- CaZrGeO5 in C2/c, +1.6% biaxial strain in the (001) plane: GGA-PBEsol ⟨ε∞⟩ 3.938, static refractive index n(0) averaged over directions 1.984
- Nb₂BP in #194: r2SCAN+SOC V/N 14.2 Å^3/atom
- AlPdO₂ in #166: BEEF-vdW bulk elastic modulus 177 GPa
- L10 FeNi in #123: r²SCAN lowest zone-center optical phonon frequency (negative if imaginary) 213.3 cm^-1
- In₃Er₂La in #123: GGA-PBEsol V/N 27.0 Å^3/atom
- PbSb2SnO6 in R3: r²SCAN harmonic mean of the directional hole effective masses 1.417 m0, GH 15.71 GPa, VRH-averaged elastic modulus E 42.99 GPa, polycrystalline Poisson's ratio ν (Hill average) 0.368, polycrystalline longitudinal elastic wave velocity vl 3.588 km s⁻¹
- Bi₃O₄Br in #123: r²SCAN harmonic mean of the directional hole effective masses 3.096 m0
- Sc3Al2GaN6 in P3m1: rev-vdW-DF2 harmonic mean of the directional hole effective masses 3.876 m0
- SnCuLiMgS₄ in #82: MACE-MPA-0 (machine-learned potential) V/N 21.7 Å^3/atom
- orthorhombic InYO₃, -1.6% (010) biaxial strain: r²SCAN (remark: without LO-TO splitting) highest phonon wavenumber at q = 0 (without LO–TO splitting) 659 cm^-1 [experimental value: unstrained InYO3 (P63cm): highest zone-centre phonon 611 cm⁻¹ (powder, 295 K, Raman)]
- Hf₂NbTa₃C₆ in #156, constrained to the Ta₃NbTi₂C₆ lattice: GGA-PBEsol room-temperature resistivity 16.0 micro-ohm cm
- InBa₃O₅ in #140: MACE-MPA-0 (machine-learned potential) GH 25.32 GPa, VRH-averaged elastic modulus E 66.31 GPa, elastic modulus C11 82.64 GPa, elastic modulus C12 41.17 GPa, elastic modulus C13 43.48 GPa, elastic modulus C33 104.1 GPa